Computed values

rhombohedral AgAl4 in R-3m by SevenNet-l3i5 (machine-learned potential) (remark: without LO-TO splitting) => highest phonon wavenumber at q = 0 (without LO–TO splitting) 304 cm-1
Ba2Zn4AlGaGe2 in Amm2, on the lattice of Ba2Zn4AlGaSn2 by PBEsol (remark: without LO-TO splitting) => highest phonon wavenumber at q = 0 (without LO–TO splitting) 239 cm-1
Si2CGe in Fmm2, -1.6% uniaxial strain along [001] by r2SCAN (remark: without LO-TO splitting) => highest phonon wavenumber at q = 0 (without LO–TO splitting) 698 cm-1
monoclinic BaCuYSe3 in P21/m by r2SCAN (remark: without LO-TO splitting) => highest phonon wavenumber at q = 0 (without LO–TO splitting) 208 cm-1
orthorhombic aluminum vanadate in Cmcm, constrained to the ScVO4 lattice by PBEsol (remark: without LO-TO splitting) => highest phonon wavenumber at q = 0 (without LO–TO splitting) 930 cm-1
monoclinic Rb4HIBr2 in P2/m by MACE-MPA-0 (machine-learned potential) (remark: without LO-TO splitting) => highest phonon wavenumber at q = 0 (without LO–TO splitting) 421 cm-1
trigonal Rb2PdF6 in P-3m1 by r2SCAN+D3(BJ) (remark: without LO-TO splitting) => highest phonon wavenumber at q = 0 (without LO–TO splitting) 585 cm-1
tetragonal Ba3CdN2O in P4/mmm by PBEsol (remark: without LO-TO splitting) => highest phonon wavenumber at q = 0 (without LO–TO splitting) 559 cm-1
LiNbO3-type ZnGeO3 in R3c, +2% uniaxial strain along [11-20], other dimensions held by PBEsol (remark: without LO-TO splitting) => highest phonon wavenumber at q = 0 (without LO–TO splitting) 690 cm-1
monoclinic Mg2CdHgZn2Te6 in P2 by PBEsol (remark: without LO-TO splitting) => highest phonon wavenumber at q = 0 (without LO–TO splitting) 265 cm-1
rhombohedral K5AuAs2 in R-3m by PBEsol (remark: without LO-TO splitting) => highest phonon wavenumber at q = 0 (without LO–TO splitting) 197 cm-1
CaIrO3-type magnesium metagermanate, +1.5% strain applied along the [010] axis by PBEsol (remark: without LO-TO splitting) => highest phonon wavenumber at q = 0 (without LO–TO splitting) 724 cm-1 [measured: unstrained MgGeO3 (R-3): highest zone-centre phonon 719 cm⁻¹ (powder, 293 K, Raman spectroscopy)]
tetragonal PbGeTe4 in I422, ε_biax = +1% in the (001) plane by HSE06 (remark: without LO-TO splitting) => highest phonon wavenumber at q = 0 (without LO–TO splitting) 183 cm-1
ε-FeSi-type nickel monosilicide by PET-OMat-S (machine-learned potential) (remark: without LO-TO splitting) => highest phonon wavenumber at q = 0 (without LO–TO splitting) 368 cm-1 [measured: NiSi (Pnma): highest zone-centre phonon 398 cm⁻¹ (film, Raman scattering at room temperature)]
rhombohedral Ba3PtAu2Sb3 in R32 by HSE03 (remark: without LO-TO splitting) => highest phonon wavenumber at q = 0 (without LO–TO splitting) 172 cm-1
monoclinic hafnium(IV) nitride in C2/m, ε_biax = -1.5% in the (001) plane by PBEsol (remark: without LO-TO splitting) => highest phonon wavenumber at q = 0 (without LO–TO splitting) 762 cm-1